Simulation summary

rhombohedral CuNiF6 (R-3, #148)
functional: r2SCAN
volume per atom: 11 Å³ per atom

tetragonal CsH4BO4 (I-4, #82)
functional: PBE
volume per atom: 13 Å³ per atom

monoclinic BeCr2F7 (C2/c, #15)
functional: r2SCAN+U
volume per atom: 17 Å³ per atom

tetragonal Li3AgTe4F20 (I-4, #82)
functional: r2SCAN+D4
volume per atom: 14 Å³ per atom

orthorhombic Ta3BN (Pnma, #62), no spin
functional: r2SCAN+rVV10
volume per atom: 12 Å³ per atom

triclinic Mn3O4(OH)4 (P1, #1)
functional: r2SCAN+rVV10
volume per atom: 8 Å³ per atom

orthorhombic Ba2CrP2 (Ibam, #72)
functional: r2SCAN
volume per atom: 29 Å³ per atom

tetragonal RbSn (P42/nmc, #137)
functional: r2SCAN
volume per atom: 44 Å³ per atom
measured: RbSn (I41/acd): volume 41.50 Å³/atom (295 K, diffraction)

cubic TbFeH3 (Pm-3m, #221)
functional: PBE
volume per atom: 9 Å³ per atom

trigonal BaCd(SO4)2 (P-3c1, #165)
functional: HSE06
volume per atom: 15 Å³ per atom

cubic B2O3 (I213, #199)
functional: HSE06
volume per atom: 44 Å³ per atom
measured: B2O3 (P3121): volume 9.05 Å³/atom (diffraction)

ZrTe5 (Cmcm)
functional: PBE
volume per atom: 37 Å³ per atom

monoclinic YAc3Te6 (P21/m, #11)
functional: r2SCAN+rVV10
volume per atom: 36 Å³ per atom

tetragonal ZnB2O4 (I-42d, #122)
functional: r2SCAN
volume per atom: 9 Å³ per atom

cubic MgI2 (Fd-3m, #227)
functional: r2SCAN+rVV10
volume per atom: 34 Å³ per atom
measured: MgI2 (P-3m1): volume 34.18 Å³/atom (150 K, diffraction)

tetragonal Co2ZnGa (I4/mmm, #139)
functional: r2SCAN
volume per atom: 12 Å³ per atom